{"formula": "Ir4Pt5 intermetallic", "sg": "#139", "xc": "SOGGA11", "remark": "doubtful: it includes the strain energy of another functional's geometry", "formation energy per atom [eV/atom]": 0.08}
{"formula": "hafnium zirconium nitride Hf2ZrN", "sg": "#65", "xc": "r²SCAN", "volume [A^3/atom]": 17.7}
{"formula": "wolframite-type NiMoO4", "sg": "P2/c", "case": "-2% biaxial strain in the (001) plane", "measured": "unstrained NiMoO4 (P2/c): band gap = 1.7 eV (polycrystal, 295 K, optical reflectance edge)", "xc": "HSE06", "calculated electronic band gap [eV]": 2.88}
{"formula": "tungsten molybdenum sulfide WMoS4", "sg": "#187", "case": "P-6m2 order with 50% unlike pairs", "xc": "rev-vdW-DF2", "volume [A^3/atom]": 18.0}
{"formula": "barium gold copper germanide Ba2Au4CuGe3", "sg": "#115", "xc": "LDA", "D(E) averaged from about 0.2 eV below to about 0.2 eV above EF [states/eV per atom]": 0.415}
{"formula": "Y3IrAl3SnGe", "sg": "#174", "case": "+0.75% uniaxial strain along [11-20]", "xc": "HSE06", "volume [A^3/atom]": 20.7}
{"formula": "Ti3Te2Se", "sg": "R32", "xc": "PBEsol", "formation energy per atom [eV/atom]": -0.85}
{"formula": "Mg2Ge", "sg": "Pnma", "measured": "Mg2Ge (Fm-3m): density = 3.086 g/cm³", "xc": "r²SCAN", "crystal density [g cm⁻³]": 3.384, "average nearest-neighbour interatomic distance [Å]": 2.697, "a-axis length [Å]": 7.045, "lattice parameter b [Å]": 4.206, "c-axis lattice parameter [Å]": 8.033, "smallest separation between any magnesium atom and another atom [Å]": 2.644}
{"formula": "IrCu7 intermetallic", "sg": "#123", "case": "+3.6% shear strain between [100] and [001]", "xc": "r²SCAN", "average nearest-neighbour interatomic distance [Å]": 2.494, "shortest bond length from Ir to its first coordination sphere [Å]": 2.552, "first-shell Ir bond distance (max.) [Å]": 2.633}
{"formula": "Co2Ga3 intermetallic", "sg": "#164", "case": "-1% uniaxial strain along [0001]", "xc": "PBEsol+DMFT", "max. long-lived d moment (PM state) [Bohr magnetons]": 0.207, "highest instantaneous on-site magnetic moment of the d electrons [Bohr magnetons]": 1.381, "quasiparticle mass enhancement": 1.406}
{"formula": "Fe5Co3PtNi intermetallic", "sg": "#99", "case": "-1% uniaxial strain along [110]", "xc": "MACE-MPA-0 (machine-learned potential)", "remark": "doubtful: it relaxed to a cell whose proportions differ from the given one's by over 8%", "volume [A^3/atom]": 12.2}
{"formula": "strontium nitride Sr3N2", "sg": "#12", "case": "-1.5% uniaxial strain along [100]", "xc": "HSE06", "calculated electronic band gap [eV]": 1.58}
{"formula": "lead hafnium sulfide Pb2HfS4", "sg": "#55", "xc": "PET-OMAD-S (machine-learned potential)", "incompressibility [GPa]": 46}
{"formula": "Li2InScSSe3", "sg": "#1", "xc": "HSE06", "calculated direct gap Eg,dir [eV]": 3.536, "reciprocal of the direction-averaged inverse hole effective mass [m₀]": 1.067}
{"formula": "NbNi5 intermetallic", "sg": "#12", "xc": "GAM", "D(E) averaged from about 0.2 eV below to about 0.2 eV above EF [states/eV per atom]": 0.849}
{"formula": "cobalt gold indium antimonide Co2Au2InSb", "sg": "#187", "xc": "PBEsol+DMFT", "max. long-lived d moment (PM state) [Bohr magnetons]": 0.467, "highest instantaneous on-site magnetic moment of the d electrons [Bohr magnetons]": 1.414, "quasiparticle mass enhancement": 1.675}